When a (11-20)-oriented surface of WSiC2 (P3m1) (6.2 Å film) is calculated with PBE (remark: doubtful: it includes the strain energy of another functional's geometry), the γ_surf is 1.99 J m⁻².
When the (110) surface of Co3Fe2Ni (Pmm2) (4.0 Å film) is calculated with PBEsol, the E_vac − E_F is 4.99 eV.
We ran PBE+D3(BJ) on a (1 0 0)-oriented surface of ordered Sn0.25Si0.25Ge0.5 (Pmn21) (10.3 Å film, hydrogen-capped) (remark: doubtful: it includes the strain energy of another functional's geometry) and found that its excess energy per unit surface area vs. the bulk and free H2 molecules is 0.450 J m⁻².
When a (1 0 1)-oriented surface of rutile GeO2 (P42/mnm) (7.3 Å film) is calculated with LDA (remark: doubtful: it includes the strain energy of another functional's geometry), the γ_surf is 1.95 J m⁻².
When a 2D form of HfSSe is calculated with HSE06, the calculated energy gap is 1.63 eV.
We ran r2SCAN on a N substitutional on O in a sheet of CdH2O2 (1 in 14) (remark: doubtful) and found that its E_vac − E_F is 3.68 eV.
When ordered CsI0.75Br0.25 (Im-3m) is calculated with AM05, the m_e* is 0.29 m₀.
We ran r2SCAN on Sn3Si5 (Amm2) and found that its density is 4.104 g/cc, its mean NN distance is 2.474 Å, its cell length a is 4.100 Å, its lattice parameter b is 8.305 Å, its unit-cell edge length c is 11.80 Å and its average distance from Sn to its 4 nearest neighbors is 2.633 Å.
When a (11-20)-oriented surface of CoNi (P-6m2) (6.1 Å film) is calculated with r2SCAN, the magnetic moment is 1.35 μB per atom.
We ran PBEsol on a (1 1 0)-oriented surface of tetragonal AgGaS2 (4.1 Å film) and found that its EA is 3.94 eV.
When alpha-TiCl3 is calculated with HSE06, the maximum local spin moment is 0.913 μB.
We ran PW91 on a (1 1 1)-oriented surface of AuCu3-type YSn3 (Pm-3m) (13.4 Å film) (remark: doubtful: it includes the strain energy of another functional's geometry) and found that its γ_surf is 0.41 J m⁻².
When a (0 1 0)-oriented surface of CoCuSi2 (Pmc21) (11.3 Å film) is calculated with PBEsol, the density of states within about 0.2 eV of the Fermi energy is 0.474 states/eV per atom.
We ran MACE-MPA-0 (machine-learned potential) on c-BAs and found that its atomic volume is 13.9 A^3/atom. In experiments on it, the volume is 13.63 Å³/atom (diffraction).
When the (001) surface of NiAu (C2/m) (17.1 Å film) is calculated with vdW-DF-C09, the calculated energy gap is 0.00 eV.
We ran PET-OMAD-S (machine-learned potential) on an As substitutional on Se (next to 6 Sb) in GeSb2Se4 (R3m) (1 in 16) (remark: doubtful: it includes the strain energy of another functional's geometry) and found that its substitutional energy is 0.72 eV.
We ran PBEsol on a (11-20)-oriented surface of ordered Cd0.5Mg0.5Te (P3m1) (4.6 Å film) (remark: doubtful: it includes the strain energy of another functional's geometry) and found that its γ_surf is 0.26 J m⁻².
When a (1 0 0)-oriented surface of RbAuI3 (C2/m) (11.7 Å film) is calculated with rVV10, the EA is 4.45 eV.
We ran HSE06+D3(BJ)-ATM on the neutral Al self-interstitial in 2H-AlN (under +1% of biaxial strain in the (0001) plane, 36-atom cell) and found that its calculated width of the largest electronic gap close to E_F is 2.180 eV, its calculated gap between the highest occupied and lowest unoccupied levels is 0.476 eV and its maximum local spin moment is 0.040 μB. Measurements on undoped AlN (wurtzite, P63mc) find a band gap of 6.2 eV (300 K, direct).
We ran GLLB-SC on a 2D form of WMoS2Se2 (Cm) (1 layer) and found that its m_e* is 0.41 m₀.
We ran PBE+D3(BJ) on neutral Sn on the S site (next to 3 Zr) in ZrSnS2Te2 (P3m1) (24-atom cell) and found that its mean outward relaxation of the nearest neighbours around the defect is 0.101 Å and its max. displacement of host atoms is 0.198 Å.
We ran PET-OMat-S (machine-learned potential) on TaNb2C3 (P-3m1) and found that its minimum optical phonon frequency ω_min at the Γ point (imaginary modes negative) is 94.58 1/cm.
We ran PBE on a 2D form of HfVS4 (P2/m) (2 layers) and found that its E_vac − E_F is 5.88 eV.
We ran PBE+D3 on a (0 0 1)-oriented surface of CuAl4 (C2/m) (11.9 Å film) and found that its density of states within about 0.2 eV of the Fermi energy is 0.395 states/eV per atom.
When a Sb substitutional on Pb (site 1 of 3) in Pb3Sn2S2Se3 (Cm) (1 in 9) is calculated with PET-MAD-S 1.6 (machine-learned potential), the substitutional energy is 1.24 eV.
When a neutral Sc-on-In antisite in ScInGaAlN4 (P2/m) (32-atom cell) is calculated with PBE, the calculated width of the largest electronic gap close to E_F is 2.002 eV and the calculated gap between the highest occupied and lowest unoccupied levels is 2.002 eV.
When a (11-20)-oriented surface of In2GaAs3 (P3m1) (4.3 Å film) is calculated with r2SCAN, the valence band maximum below the vacuum level is 5.40 eV.
When MoRu (Pm-3m) is calculated with PBEsol, the magnetic moment is 0.25 μB per atom.
We ran PBE on a neutral Nb-site vacancy in Ti2NbN3 (Immm) (30-atom cell) and found that its density of states within about 0.4 eV of the Fermi energy is 0.403 states/eV per atom.
When Y2TaNbO8 (P-1) is calculated with PBE, the atomic volume is 13.4 A^3/atom.
We ran LDA on a 2D form of In3Sb3Se4S2Te3 (remark: doubtful) and found that its valence band maximum below the vacuum level is 5.90 eV.
When a 2D form of ZnSnI6 is calculated with PBE, the valence band maximum below the vacuum level is 6.10 eV.